| crystal | symmetry | case | method | remark | calculated energy band gap [eV] | expt. |
|---|---|---|---|---|---|---|
| YIn2N3 | P-3m1 | at the lattice parameters of YSc2N3 | HSEsol | - | 2.2 | - |
| HfZrMoN3 | P3m1 | - | r2SCAN+SOC | - | 0.0 | - |
| Zn2SnGeO6 | R3 | -0.75% biaxial strain parallel to (0001) | HSE06@PBE | doubtful: the step to a band edge, which was taken from another method's bands, may not hold here | 3.0 | - |
| YFe5 | P6/mmm | - | DFT (PBEsol) | - | 0.0 | - |
| TiZr2S6 | - | free-standing 2D crystal, in-plane uniaxial ε = -2.4%, ⊥ shortest lattice translation | HSE03 | - | 1.0 | - |
| Ca2ZrHfO6 | I4/m | - | DFT (PBE) | - | 3.9 | - |
| YAlPAs | R3m | at the lattice parameters of InAlPAs | GW (G0W0@PBE) | - | 2.2 | - |
| rock-salt HgSe | - | - | HSE03 | - | 0.0 | HgSe (F-43m): band gap 0.0 eV (zero-gap material) |
| Ba2BiSbO6 | Fm-3m | - | PW91 | - | 1.8 | - |
| In2BP3 | P3m1 | - | DFT-LDA | - | 0.0 | - |
| Ge7C | C2/m | - | optB88-vdW | - | 0.0 | - |
| Zr4Ti3N7 | C2/m | - | DFT-LDA | - | 0.0 | - |
| CsPbF3 | I4/mcm | - | HSE06@PBE | - | 4.2 | - |
| BiVC2 | P63mc | -2.4% biaxial strain parallel to (0001) | DFT-LDA | - | 0.3 | - |
| Ga2PSb | P-4m2 | - | SCAN | - | 0.4 | - |
| CuAu-ordered Ga2PAs | P-4m2 | +0.5% biaxial strain in the (001) plane | r2SCAN+rVV10 | - | 1.5 | unstrained Ga2PAs (alloy, F-43m): band gap 2.0 eV (300 K) |
| Li4AgI5 | R-3m | - | r2SCAN meta-GGA | - | 3.2 | - |
| TaNb2C3 | Immm | applied [010]–[100] shear of +1.5% | r2SCAN+rVV10 | - | 0.0 | - |
| GaAlAs2 | Ima2 | - | DFT (PBEsol) | - | 0.9 | - |
| RbAlF4 | Pmmn | - | HSE06@PBE | - | 9.6 | - |
| Cd3F2Br4 | I4/mmm | under biaxial strain of +2.4% in the (001) plane, other dimensions fixed | HSE06@PBE | - | 2.8 | - |
| RuFeS4 | P2/m | +1.5% biaxial strain parallel to (010) | DFT (PBEsol) | - | 0.7 | - |
| ordered Sn0.375Si0.625 | C2/c | - | PBE0 | - | 1.6 | - |
| CuSnO3 | R-3 | on the lattice of MnSnO3 | DFT (PBEsol) | - | 0.0 | - |
| V3Cr3Ga2 | Pmm2 | - | r2SCAN meta-GGA | - | 0.0 | - |
| perovskite CsCdF3 | - | - | HSE06@PBE | - | 5.3 | - |
| In2Ga3P2As3 | Cm | - | HSE06@PBE | - | 1.2 | - |
| K4BiNbCl12 | R-3m | - | DFT (PBEsol) | - | 0.7 | - |
| InGa3Al2N6 | Cm | - | DFT (PBE) | - | 1.7 | - |
| Cd4SeTe3 | Cm | +2.4% biaxial strain in the (100) plane | HSE06@PBE | - | 1.1 | - |
| Ba4AlFeNb2O12 | Amm2 | [010] axis strained by +4.5%, remaining dimensions unchanged | PBEsol+U | - | 0.9 | - |
| ScBN2 | P3m1 | - | GW (G0W0@PBE) | - | 2.9 | - |